Computed values

formula	symmetry	case	theory	remark	result	measured
lead monoxide	I4/m	-	HSE06 hybrid DFT	-	calculated direct band gap 2.385 eV	PbO (P4/nmm): smallest direct gap = 2.84 eV (300 K, optical absorption)
B2F10Li3Na	C2/m	+0.5% biaxial strain in the (001) plane	HSE06 hybrid DFT	-	calculated direct band gap 9.604 eV; energy relative to the unstrained structure 0.156 meV atom⁻¹; direction-averaged in-plane stress σip (positive for tension) 0.437 GPa	-
2H-tungsten diselenide	P6_3/mmc	+3% shear strain between [11-20] and [0001]	HSE06+D3(BJ)	-	calculated direct band gap 1.944 eV	WSe2 (P63/mmc): smallest direct gap = 1.69 eV (as the energy of the A exciton, extrapolated to 0 K, by reflectance contrast spectroscopy, on a flake 20 nm thick)
CdHg3Zn4S8 (cadmium mercury zinc sulfide)	P3m1	-	HSE06 hybrid DFT	-	calculated direct band gap 1.274 eV	-
silver aluminium sulfide	P3m1	+1.12% shear strain between [0001] and [11-20]	HSE06 hybrid DFT	-	calculated direct band gap 2.949 eV; energy relative to the unstrained structure 0.160 meV atom⁻¹; shearing stress 0.248 GPa	unstrained AgAlS2 (I-42d): band gap = 3.13 eV (single crystal, room-temperature gap)
LiMgGaO3 (lithium magnesium gallium oxide)	Imm2	on the lattice of LiMgInO3	HSE06 hybrid DFT	-	calculated direct band gap 4.122 eV	-
Na2InGaSe4 (sodium indium gallium selenide)	I-4	at 1.5 GPa	HSE06 hybrid DFT	-	calculated direct band gap 2.627 eV	-
Mo2WSe6 (molybdenum tungsten selenide)	Cm	at 1 GPa	GFN1-xTB (tight binding)	doubtful: it relaxed to a cell whose proportions differ from the given one's by over 8%	calculated direct band gap 1.176 eV	-